silver nickelate (AgNiO2) (P1) was studied in r2SCAN, where its volume equals 12 Å³/atom. Experiment gives AgNiO2 (R-3m) a volume of 11.45 Å³/atom (diffraction).
Within HSE06, Zn6SiCl16 (I-43m) is found to have a computed smallest direct band-gap energy E_g,dir of 5.93 eV.
Ba9H2F16 (I4/mmm) was studied in r²SCAN+rVV10, where its effective mass of electrons equals 1.34 m0.
Within r2SCAN, Pd2Cs3 (R-3) is found to have a bulk elastic modulus of 6 GPa.
A lithium-on-copper substitution (Li_Cu) in chalcopyrite-type CuPN2 was studied in the study of a defect (r²SCAN+rVV10, against HSE06's band edges, with one trapped carrier's self-interaction removed), where its ΔE_f of the defect at midgap under optimal growth conditions for its formation equals 0.28 eV.
calcium ferrate(VI) (CaFeO4) (I4_1/amd) was studied in r²SCAN+U, where its shear modulus μ equals 28 GPa and its Young's modulus equals 74 GPa.
the (0001) SnInNi3S2 surface (R-3m) (sites: 2) was studied in the study of adsorption in the RPA (on RPBE's orbitals and structures), where its ΔE_RPA(top − best non-top site) for CO equals 0.25 eV.
Within r²SCAN+U, Cr3Cs8TeO16 (Pm) is found to have a density ρ of 4.33 g/cm^3 and a ΔE vs. competing phases of 3 meV/atom.
CaAuTlIn (Pmma) was studied in r2SCAN, where its volume equals 25 Å³/atom.
Within the study of adsorption in HSE06 (starting from r²SCAN's structures), the (001) surface of AuHf30C15PBr29 (Cm) is found to have a HSE06 ΔE_ads(H) of -0.54 eV.
Within G₀W₀@r²SCAN, before the exciton, RhSc3S6 (C2/c) is found to have a computed G0W0 band gap without excitonic effects of 2.32 eV.
Within r²SCAN+rVV10, CaSrSi (Pnma) is found to have a magnetic moment of 0.0 μB/atom.
1T-vanadium disulfide (P-3m1) was studied in r²SCAN+rVV10, where its energy barrier for interlayer sliding equals 3.08 meV/Å² and its sliding barrier ΔE_slide (larger value if there are two inequivalent gaps) equals 3.08 meV/Å².
Within r2SCAN, triiron aluminide (Fe3Al) (P4/mmm) is found to have a magnetic moment of 1.9 μB/atom. In the lab, Fe3Al (Fm-3m) shows a saturation moment per atom of 1.3 μB.
Sb on Te's site in Be7H4Te5 (P1) was studied in the study of a defect (r²SCAN, against HSE06's band edges, with one trapped carrier's self-interaction removed), where its ΔE_f of the defect at midgap under optimal growth conditions for its formation equals 0.21 eV.
delafossite copper indium oxide (R-3m) was studied in HSE06, where its computed smallest direct band-gap energy E_g,dir equals 2.65 eV, its computed band gap with SOC equals 1.70 eV, its density ρ equals 6.37 g/cm^3 and its ΔE vs. competing phases equals -9 meV/atom.